Formula; Symmetry; Method; Cell volume per atom [Å^3/atom]; observed
tetragonal RbHg2AsBr2; P-4m2, no. 115; r2SCAN; 34; -
Rb2LiCoF6; Fm-3m; r²SCAN+U; 14; -
CsRbCu2Se2; P21/m; r²SCAN+rVV10; 34; -
cubic LiCd2Ge; F-43m, no. 216; r2SCAN; 19; -
orthorhombic IrICl2; Cmcm, no. 63; r²SCAN+rVV10; 25; -
TaSeS; Pm; r2SCAN; 22; -
orthorhombic Ca2HfO4; Pbam, no. 55; r2SCAN; 13; -
Hg(IO3)2; P21; r2SCAN; 16; volume = 15.72 Å³/atom (diffraction)
hexagonal Ti2ReC3; P63/mmc, no. 194; r2SCAN; 10; -
orthorhombic Na4TiSe4; Pnma, no. 62; r²SCAN+rVV10; 25; Na4TiSe4 (C2/c): volume = 25.60 Å³/atom (diffraction)
Ge2H; R-3m; HSE06+D3; 18; -
tetragonal ScIr5P; P4/mmm, no. 123; r2SCAN; 15; -
BaPd2Ge; Pmmn; r2SCAN; 24; -
cubic cesium hexafluorotitanate (Cs2TiF6); Fm-3m, no. 225; r²SCAN+rVV10; 20; Cs2TiF6 (P-3m1): volume = 18.59 Å³/atom (295 K, diffraction)
tetragonal calcium chloride (CaCl2); P42/nmc, no. 137; r²SCAN+rVV10; 25; CaCl2 (Pnnm): volume = 28.09 Å³/atom (diffraction)
rhombohedral (NO2)PF6; R-3, no. 148; optB86b-vdW; 12; -
monoclinic NaGeSbO5; C2/c, no. 15; HSE06; 12; volume = 12.40 Å³/atom (diffraction)
BeSiAsP; Pmm2; LAK; 18; -
tetragonal Ce2RuN4; I4/mmm, no. 139; r2SCAN; 13; -
monoclinic RbKCu2H4; C2, no. 5; r2SCAN; 17; -
orthorhombic germanium difluoride (GeF2); P212121, no. 19; r²SCAN+D4; 16; volume = 16.73 Å³/atom (diffraction)
hexagonal K2CaCu3Sb3; P63/mcm, no. 193; r2SCAN; 27; -
cubic NiIrBe2; Fm-3m, no. 225; r2SCAN; 10; -
monoclinic sodium orthotantalate (Na3TaO4); C2/m, no. 12; r2SCAN; 14; -
trigonal MgBe2P2; P-3m1, no. 164; LAK; 14; -
orthorhombic BaGaH5; P21212, no. 18; r2SCAN; 13; -
orthorhombic Rb2Po2O5; Imm2, no. 44; r2SCAN; 19; -
tetragonal antimony(III) oxyfluoride (SbOF); P41, no. 76; r²SCAN+rVV10; 17; SbOF (Pnma): volume = 16.62 Å³/atom (diffraction)
cubic MgTl3; Pm-3m, no. 221; r2SCAN; 27; -
SnF2; Fdd2; r2SCAN; 19; SnF2 (P212121): volume = 18.11 Å³/atom (diffraction)
trigonal Nb2CSe2; P-3m1, no. 164; vdW-DF3-opt2; 17; -
tetragonal BaGa2Se4; I422, no. 97; r²SCAN+rVV10; 29; -